Within PBE+D3(BJ), TaAsBr (P-3m1) is found to have a calculated band-gap energy of 0.00 eV.
Within GGA-PBEsol, HfSnO4 (P4/mmm) is found to have a calculated band-gap energy of 0.78 eV.
Within r²SCAN, Mn6AlGaC2 (Fm-3m) is found to have a calculated band-gap energy of 0.00 eV.
Ga4SiO8 (C2/m) was studied in RPBE, where its calculated band-gap energy equals 2.78 eV.
NaNbO3 (sodium niobate) (R3m) (+2.25% shear, axes [1-100] and [11-20]) was studied in HSE06@PBE, where its calculated band-gap energy equals 3.99 eV. Measurements on unstrained NaNbO3 (Pbcm) find a band gap of 3.28 eV (approximate).
Nb2Ti3W3N8 (P3m1) ((0001) biaxial strain, ε_∥ = +3%, ε_⊥ = 0) was studied in r²SCAN, where its calculated band-gap energy equals 0.00 eV.
AlB2As3 (P-3m1) (at 3 GPa) was studied in DFT-LDA, where its calculated band-gap energy equals 0.00 eV.
TiSi (titanium monosilicide) (Cmmm) (biaxially strained by +1.2% in the (100) plane) was studied in GGA-PBEsol, where its calculated band-gap energy equals 0.00 eV. Experiment gives unstrained TiSi (Pnma) a band gap of 0 eV (metallic, no gap).
Ge2SbGaTe5 (P3m1) (-0.5% biaxial strain in the (0001) plane) was studied in DFT-LDA, where its calculated band-gap energy equals 0.00 eV.
Ga2PAs (P3m1) (-3% biaxial strain in the (10-10) plane) was studied in HSE06@PBE, where its calculated band-gap energy equals 1.26 eV. In the lab, unstrained GaP0.5As0.5 (alloy, F-43m) shows a band gap of 2.05 eV.
hexagonal cadmium telluride (biaxially strained by +1% in the (0001) plane) was studied in HSE06@PBE, where its calculated band-gap energy equals 1.26 eV. In the lab, CdTe (P63mc) shows a band gap of 1.47 eV (film, UV-Vis absorption).
delafossite-type copper tantalum nitride was studied in GLLB-SC, where its calculated band-gap energy equals 1.77 eV. As measured, it has an optical gap of 1.5 eV (powder, diffuse reflectance).
Within HSEsol, Cr2OSI2 (Pmm2) is found to have a calculated band-gap energy of 1.36 eV.
Within PBE+D3, SnSe2 (tin diselenide) (Ibam) is found to have a calculated band-gap energy of 1.13 eV. Experiment gives SnSe2 (P-3m1) a band gap of 1.03 eV (n-type).
Within GGA-PBE, ferroelectric LiTaO3 (R3c) (+1.2% biaxial strain in the (0001) plane) is found to have a calculated band-gap energy of 3.67 eV. In experiments on unstrained LiTaO3 (R3c), the band gap is 4.6 eV.
Within PBE+D3(BJ), ZrSnSSe3 (P3m1) ((0001) biaxial strain, ε_∥ = +2%, ε_⊥ = 0) is found to have a calculated band-gap energy of 0.44 eV.
Within HSE, Cs2NaYCl6 (Fm-3m) (on the lattice of Cs2NaLaCl6) is found to have a calculated band-gap energy of 6.63 eV.
wurtzite aluminum antimonide was studied in GW (G0W0@PBEsol), where its calculated band-gap energy equals 1.60 eV. In the lab, AlSb (F-43m) shows a band gap of 1.6 eV.
Within HSE06@PBE, In4AlGaSe3S3 (Cm) (biaxially strained by -1% in the (001) plane) is found to have a calculated band-gap energy of 2.10 eV.
Within AM05, half-Heusler MgCuSb (biaxially strained by -0.75% in the (001) plane) is found to have a calculated band-gap energy of 0.00 eV.
ordered Ga0.5Al0.5As (P3m1) was studied in HSE06@PBE, where its calculated band-gap energy equals 1.57 eV.
Within PW91, ordered NiGe0.5Si0.5 (P21/m) is found to have a calculated band-gap energy of 0.00 eV.
Within GGA-PBE, Ba2LaTaO6 (R-3) (at 8 GPa) is found to have a calculated band-gap energy of 3.77 eV.
η-Hf3N2 (R-3m) (-1% biaxial strain in the (0001) plane) was studied in rev-vdW-DF2, where its calculated band-gap energy equals 0.00 eV.